First-principles data

Compound; Symmetry; System; Theory; Result; experiment
Cs5NaSe3; P-62m; -; DFT-PBE; volume 48.1 Å³ per atom; -
Pb2STe; C2/m; -; PW91; computed band gap 1.22 eV; -
MnFePtNi5; P4/mmm; -1% biaxial strain in the (100) plane; DFT-PBEsol; "density of states within about 0.2 eV of the Fermi level 0.816 states/eV per atom; spin polarisation near the Fermi level -26.72 %; largest spin moment on one atom 3.152 μB; energy relative to the unstrained cell 2.297 meV/atom; mean in-plane stress, positive in tension -2.963 GPa"; -
CaCu5-type LaCu5; -; -; vdW-DF-C09; density of states within about 0.2 eV of the Fermi level 0.667 states/eV per atom; -
rock-salt AlN; -; -; DFT-PBE; volume 8.5 Å³ per atom; AlN (P63mc): volume 10.43 Å³/atom (diffraction)
Ti2SSe3; -; 2D form, at the lattice parameters of Sn2SSe3; DFT-PBE; hole mass (harmonic mean over directions) 0.207 m_e; -
SrCo2; Fd-3m; -; PET-OMat-S (machine-learned potential); volume 17.3 Å³ per atom; -
LiBiS2; P4/mmm; biaxially strained by +2.25% in the (001) plane, cell otherwise fixed; DFT-PBE; "energy relative to the unstrained cell 8.763 meV/atom; mean in-plane stress, positive in tension 2.793 GPa"; -